Simulation summary

At the PET-MAD-S 1.6 (machine-learned potential) level, a neutral W vacancy (site 1 of 2) in W3MoSi8 (space group Cmmm) (36-atom cell, from the pure elements) shows an E_f of 3.75 eV.

At the DFT (PBEsol) level, PdNiAgIn2 (space group P3m1) shows a D(E) averaged from about 0.2 eV below to about 0.2 eV above E_F of 0.517 states/eV per atom.

According to revPBE, the YSc2N3(010) surface (space group Immm) (7.0-Å-thick slab) has an IP of 2.90 eV.

According to HSE06@PBE, the tetragonal LiInO2(110) surface (4.6-Å-thick slab) has an electron affinity of 3.71 eV.

According to PET-OMAD-S (machine-learned potential), InAlS3 (space group Cc) has a formation energy of -0.79 eV atom⁻¹.

According to vdW-DF-cx, a 2D sheet of gamma-InSe (space group R3m) (1L nanosheet) has a cleaving energy of 0.30 J m-2.

At the MACE-MPA-0 (machine-learned potential) level, Ti3SnO8 (space group C222) shows a bulk modulus of 170 GPa.

According to DFT (PBEsol), the neutral point defect V_C (next to 1 Si and 3 Sn) in ordered Sn0.5Si0.5C (space group P3m1) (36-atom host supercell, chemical potentials taken from the elemental phases) has an E_f of 1.02 eV.

At the DFT (PBE) level, a sheet of NbSe2 shows a lattice parameter a of 3.476 Å and a z_max − z_min of the atomic positions of 3.343 Å.

At the DFT (PBEsol) level, the neutral point defect V_Mg in ordered Mg0.5Zn0.5Se (space group P3m1) (36-atom host supercell, chemical potentials taken from the elemental phases) shows an E_f of 4.77 eV.

According to SevenNet-l3i5 (machine-learned potential), Sb substituting for Ge in HfGeO4 (space group I41/a) (1 in 4) has a substitution energy of 2.09 eV.

According to CHGNet 0.3.0 (machine-learned potential), zincblende AlP has a highest Γ-point phonon frequency of the simulation cell of 279.9 cm⁻¹.

According to DFT (PBE), the point defect Ni_Co in half-Heusler MnCoSb (1 out of 8) has a substitution energy of -0.32 eV.

According to DFT-LDA, the Mo3Al(010) surface (space group Immm) (4.4-Å-thick slab) has a D(E) averaged from about 0.2 eV below to about 0.2 eV above E_F of 1.105 states/eV per atom.

At the PBEsol+D3(BJ) level, a 2D sheet of 4H-PbI2 (space group P63mc) (1L nanosheet) shows an IP of 6.16 eV.

At the rev-vdW-DF2 level, Nb3Se5S (space group Cm) shows a V/N of 21.9 Å^3/atom.

At the DFT (PBEsol) level, the (0001) surface of hcp Ag (space group P63/mmc) (21.1 Å film) shows a mean nearest-neighbour distance of 2.861 Å, a z_max − z_min of the slab's atomic positions of 18.68 Å and a minimum nearest-neighbour distance of 2.858 Å.

According to DFT (PBE), the (010) surface of Ga3As2Sb (space group Imm2) (6.3 Å film) has an IP of 4.59 eV.

According to PET-OMat-S (machine-learned potential), GaSn (space group I-4m2) has a V/N of 23.9 Å^3/atom.

At the r2SCAN+rVV10 level, a 2D sheet of graphite (C) (space group P63/mmc) (1L nanosheet) (remark: doubtful) shows a workfunction of 4.27 eV. As measured, C (graphene, P63/mmc) has a work function of 4.34 eV (monolayer, film).

According to PET-OMAD-S (machine-learned potential), TiSnAs2Te2 (space group Imm2) (remark: without LO-TO splitting) has a maximum zone-center phonon frequency (no LO-TO splitting) of 242 cm⁻¹.

According to DFT-LDA, ordered In0.4Ga0.6As (space group C2) has a formation energy of -0.28 eV atom⁻¹.

According to DFT (PBE), the neutral point defect V_In in ordered Al0.5In0.5CuO2 (space group P-3m1) (32-atom host supercell, chemical potentials taken from the elemental phases) has an E_f of 4.82 eV.

At the DFT (PBE) level, the Ru2Ir(001) surface (space group C2/m) (12.5-Å-thick slab) shows a workfunction of 5.04 eV.

According to DFT (PBEsol), the ordered Hf0.5Zr0.5Se2(11-20) surface (space group R-3m) (4.9-Å-thick slab) has a workfunction of 4.88 eV.

According to r2SCAN+rVV10, a (001) slab of MnP (roughly 9 Å in thickness, outermost P sites occupied by As) (remark: doubtful: the cells may be in different spin or electronic states, so their differences needn't come from the stated change) has a D(E) averaged from about 0.2 eV below to about 0.2 eV above E_F of 0.432 states/eV per atom, a spin polarization near the Fermi level of -52.62 % and a largest local spin magnetic moment μ_spin of 3.057 μ_B.

At the DFT (PBEsol) level, ordered Ge0.5Si2.5N4 (space group Pm) shows a lattice parameter a of 7.700 Å, a b-axis length of 2.948 Å and a cell length c of 7.729 Å.

At the DFT (PBE) level, the ordered Ge0.2Si0.8(100) surface (space group C2/m) (5.6 Å layer with hydrogen surface passivation) shows an electron affinity of 3.30 eV.

At the DFT (PBEsol) level, the (100) surface of MnVP2 (space group Pmn21) (9.2 Å film) (remark: doubtful) shows a D(E) averaged from about 0.2 eV below to about 0.2 eV above E_F of 0.856 states/eV per atom.

At the vdW-DF-cx level, the point defect P_S (site 3 of 3) in ordered HfS1.5Se0.5 (space group P3m1) (1 out of 12) (remark: doubtful) shows a total spin magnetic moment of the cell of 0.185 μ_B and a largest local spin magnetic moment μ_spin of 0.044 μ_B.

At the rev-vdW-DF2 level, S (space group Pm-3m) shows a D(E) averaged from about 0.4 eV below to about 0.4 eV above E_F of 0.480 states/eV per atom.

According to DFT (r2SCAN), the HfZrTi4N6(100) surface (space group C2/m) (13.8-Å-thick slab) has a workfunction of 3.20 eV.